First-principles data

* monoclinic germanium arsenide: r²SCAN+D3(BJ) unit cell dimension a 15.91 Å, length of lattice vector b 3.783 Å, c-axis lattice parameter 9.589 Å, density 5.222 g/cm³, mean nearest-neighbour (NN) spacing 2.446 Å, lattice parameter β (conventional cell) 102.7 degrees [experimental value: density = 5.37 g/cm³ (SiAs type, directly measured density)]
* triclinic In2IClBr4 (space group P1): r²SCAN+D3(BJ) unit cell dimension a 6.683 Å, length of lattice vector b 6.817 Å, c-axis lattice parameter 6.860 Å, density 4.553 g/cm³, mean nearest-neighbour (NN) spacing 2.665 Å
* CaMg2H6 (space group P4/mmm), +1.6% biaxial strain in the (110) plane: r²SCAN unit cell dimension a 3.698 Å, c-axis lattice parameter 7.912 Å, density 1.454 g/cm³, mean nearest-neighbour (NN) spacing 1.972 Å, shortest H nearest-neighbour distance 1.830 Å, longest H–X distance (X = first-shell neighbor) 2.125 Å
* α-PbO2-type tin dioxide, (001)-plane biaxial strain: +0.8%: r²SCAN unit cell dimension a 4.770 Å, length of lattice vector b 5.789 Å, c-axis lattice parameter 5.204 Å, density 6.966 g/cm³, mean nearest-neighbour (NN) spacing 2.043 Å, shortest O nearest-neighbour distance 2.043 Å [experimental value: SnO2 (Pbcn): a = 4.714, b = 5.727, c = 5.214 Å (powder, X-ray diffraction, on the paper's own axes); unstrained SnO2 (cassiterite, P42/mnm): density = 7.02 g/cm³]
* monoclinic SOCl2 (thionyl chloride) (space group P2_1/m), under 1 GPa: r²SCAN+D3(BJ) unit cell dimension a 4.147 Å, length of lattice vector b 10.04 Å, c-axis lattice parameter 4.274 Å, density 2.229 g/cm³, mean nearest-neighbour (NN) spacing 1.773 Å, shortest Cl nearest-neighbour distance 2.107 Å
* orthorhombic AlGa3N2P2 (space group Cmm2): r²SCAN unit cell dimension a 7.017 Å, length of lattice vector b 7.056 Å, c-axis lattice parameter 4.940 Å, density 4.428 g/cm³, mean nearest-neighbour (NN) spacing 2.073 Å, average distance from P to its 4 nearest neighbors 2.286 Å
* tetragonal Al3As2Sb (space group I-4m2): r²SCAN unit cell dimension a 4.135 Å, c-axis lattice parameter 17.52 Å, density 3.908 g/cm³, mean nearest-neighbour (NN) spacing 2.509 Å, shortest As nearest-neighbour distance 2.485 Å, longest As–X distance (X = first-shell neighbor) 2.488 Å
* rhombohedral HgZrSe2 (space group R3m): PBEsol unit cell dimension a 3.691 Å, c-axis lattice parameter 26.41 Å, density 7.190 g/cm³, mean nearest-neighbour (NN) spacing 2.864 Å
* rhombohedral ScNaS2 (space group R3m): r²SCAN unit cell dimension a 3.738 Å, c-axis lattice parameter 20.26 Å, density 2.684 g/cm³, mean nearest-neighbour (NN) spacing 2.662 Å
* Mg2AgGaSe4 (space group I-42m): r²SCAN unit cell dimension a 6.011 Å, c-axis lattice parameter 11.33 Å, density 4.398 g/cm³, mean nearest-neighbour (NN) spacing 2.486 Å, shortest Mg nearest-neighbour distance 2.570 Å, longest Mg–X distance (X = first-shell neighbor) 2.570 Å
* SrBiAsO6 (space group P312), +1.2% biaxial strain in the (0001) plane: HSE06 unit cell dimension a 5.281 Å, c-axis lattice parameter 5.341 Å, density 6.018 g/cm³, mean nearest-neighbour (NN) spacing 1.958 Å, shortest Sr nearest-neighbour distance 2.565 Å, longest Sr–X distance (X = first-shell neighbor) 2.565 Å
* trigonal W4Se5Te3 (space group P3m1), [1-100] axis strained uniaxially by +1%: r²SCAN+rVV10 unit cell dimension a 3.408 Å, c-axis lattice parameter 27.08 Å, density 9.278 g/cm³, mean nearest-neighbour (NN) spacing 2.598 Å, shortest W nearest-neighbour distance 2.541 Å, longest W–X distance (X = first-shell neighbor) 2.712 Å
* rhombohedral CrV3Ta2 (space group R-3m): r²SCAN unit cell dimension a 5.020 Å, c-axis lattice parameter 12.04 Å, density 10.74 g/cm³, mean nearest-neighbour (NN) spacing 2.616 Å
* CsNO2 (space group Cm): r²SCAN (remark: doubtful: two programs disagree under PBEsol) unit cell dimension a 7.529 Å
* monoclinic Sn3GeSe4 (space group Cm), under 0.5 GPa: PBEsol unit cell dimension a 15.64 Å, length of lattice vector b 3.814 Å, c-axis lattice parameter 11.10 Å, density 5.226 g/cm³, mean nearest-neighbour (NN) spacing 2.655 Å, shortest Se nearest-neighbour distance 2.555 Å
* rhombohedral Al3In2As3P2 (space group R3m), under 4.5 GPa: r²SCAN unit cell dimension a 4.006 Å, c-axis lattice parameter 49.00 Å, density 4.368 g/cm³, mean nearest-neighbour (NN) spacing 2.395 Å, shortest Al nearest-neighbour distance 2.319 Å, longest Al–X distance (X = first-shell neighbor) 2.438 Å